Simulation summary

At the OFR2 level, Nb₂CuLiSe₆ [R3, #146] (remark: doubtful: it includes the strain energy of another functional's geometry) shows a mixing enthalpy with respect to R3̄ CuNbSe₃ and R3̄ LiNbSe₃ of 5.460 meV atom⁻¹.

According to HSE06+D3, ordered In₀.₅Ga₁.₅Te₅ [Cm, #8] has a calculated band gap Eg of 1.23 eV.

Measurements on bulk GaP0.2As0.8 (alloy, F-43m) find a band gap of 1.62 eV (300 K). At the HSE12s level, the (100) face of ordered GaP₀.₂As₀.₈ [I4̄m2, #119] (thickness t = 7.9 Å) shows a calculated band gap Eg of 1.68 eV.

According to DFT-HSE06, the (110) face of RhRuZrMg [F4̄3m, #216] (thickness t = 4.5 Å) (remark: doubtful: it includes the strain energy of another functional's geometry) has a γ_surf of 1.98 J/m^2.

At the PET-OMat-S (machine-learned potential) level, Li₃ClI₂ [Imm2, #44] shows a ΔEf of -1.54 eV/atom.

In experiments on Y2O3 (Ia-3), the band gap is 5.6 eV (approximate value). At the vdW-DF-cx level, C-type Y₂O₃ shows a calculated maximum bandgap in the neighbourhood of the Fermi energy of 4.193 eV and a calculated energy separation between the highest filled and lowest empty states of 4.193 eV.

According to DFT-r2SCAN, RuIr₂Ti₄ [P1̄, #2] has an average distance from Ru to its 8 nearest neighbors of 2.666 Å.

At the DFT-r2SCAN level, the (110) face of InMgLi₂ [Fm3̄m, #225] (thickness t = 9.4 Å) shows a ⟨dNN⟩ of 2.937 Å, a slab thickness d between the centres of the outermost atoms of 8.227 Å and a minimum nearest-neighbour distance of 2.905 Å.

Experiment gives undoped MgSe (zinc blende, F-43m) a band gap of 4.05 eV (300 K). At the DFT-HSE06 level, chromium replacing magnesium in B3 MgSe (dopant: Cr, 3.7%) (remark: doubtful: differences from other cells or methods may come from unequal k-meshes, smearings or other settings) shows a calculated maximum bandgap in the neighbourhood of the Fermi energy of 2.047 eV and a calculated energy separation between the highest filled and lowest empty states of 2.047 eV.

According to DFT (LDA), Pd₃Ca₄Sb₈ [P4̄m2, #115] has a near-Fermi-level density of states (DOS, window half-width ≈ 0.4 eV) of 0.617 states/eV per atom.

According to DFT-PBEsol, copper replacing cadmium (site 2 of 6) in ordered CdS₀.₈₇₅Se₀.₁₂₅ [Pmm2, #25] (1 in every 16 substituted) (remark: doubtful: the moment doesn't fit the electron count, so bands are partly filled on this k-mesh) has a net spin magnetic moment per cell of 0.634 Bohr magnetons and a largest atomic spin magnetic moment of 0.213 Bohr magnetons.

According to PBEsol+DMFT, post-perovskite RuCaO₃ has a largest screened d-shell local moment in the paramagnetic phase of 1.559 Bohr magnetons and a highest instantaneous on-site magnetic moment of the d electrons of 1.985 Bohr magnetons.

According to DFT-r2SCAN, the (100) face of SnGaIr₂Ba [P4/nmm, #129] (thickness t = 6.6 Å) has a γ_surf of 1.01 J/m^2.

At the r²SCAN+D3(BJ) level, a neutral selenium-site vacancy (next to 2 Hf and 1 Ti) in TiHf₃Se₆Te₂ [P2/m, #10] (24-atom supercell, elemental reference states) shows a formation energy of 3.77 eV.

According to DFT-PBEsol, ordered Hg₀.₂₅Zn₀.₇₅S [Amm2, #38] has a V/N of 20.7 A^3/atom.

At the optB88-vdW level, the (100) face of AgIrGe₂ [Pmn2₁, #31] (thickness t = 3.7 Å) shows a work function Φ of 4.96 eV.

According to MACE-MPA-0+D3(BJ) (machine-learned potential), Ca3MgO12 [C2] has a V/N of 11.6 A^3/atom.

According to DFT-PBEsol, Y2CuCo3Ge4 [P-4m2] has a near-Fermi-level density of states (DOS, window half-width ≈ 0.4 eV) of 0.743 states/eV per atom, a spin polarization ratio near the Fermi energy of -7.98 % and a largest atomic spin magnetic moment of 0.634 Bohr magnetons.

According to MGGAC, Sc₂GeO₅ [I4₁/amd, #141] has a reciprocal of the direction-averaged inverse hole effective mass of 0.812 m₀.

At the DFT-r2SCAN level, K2SrCr2O8 [R-3m] (remark: doubtful) shows a reciprocal of the direction-averaged inverse hole effective mass of 2.662 m₀.

At the r²SCAN+rVV10 level, the (100) face of CoRuSc₄ [I422, #97] (thickness t = 9.4 Å) shows a γ_surf of 1.36 J/m^2.

According to DFT-r2SCAN, a neutral platinum-site vacancy in NiPt₂Ge₄ [R3̄m, #166] (supercell size: 28 atoms) has a near-Fermi-level density of states (DOS, window half-width ≈ 0.4 eV) of 0.365 states/eV per atom.

According to BEEF-vdW, a neutral native titanium interstitial in WNb₂TiC₂ [Pm, #6] (supercell size: 24 atoms) has a near-Fermi-level density of states (DOS, window half-width ≈ 0.4 eV) of 0.502 states/eV per atom.

At the r²SCAN+SOC level, nitrogen replacing carbon in Hf₂CSb [R3̄m, #166] (1 in every 7 substituted) (remark: doubtful: it includes the strain energy of another functional's geometry) shows a substitutional energy of -1.00 eV.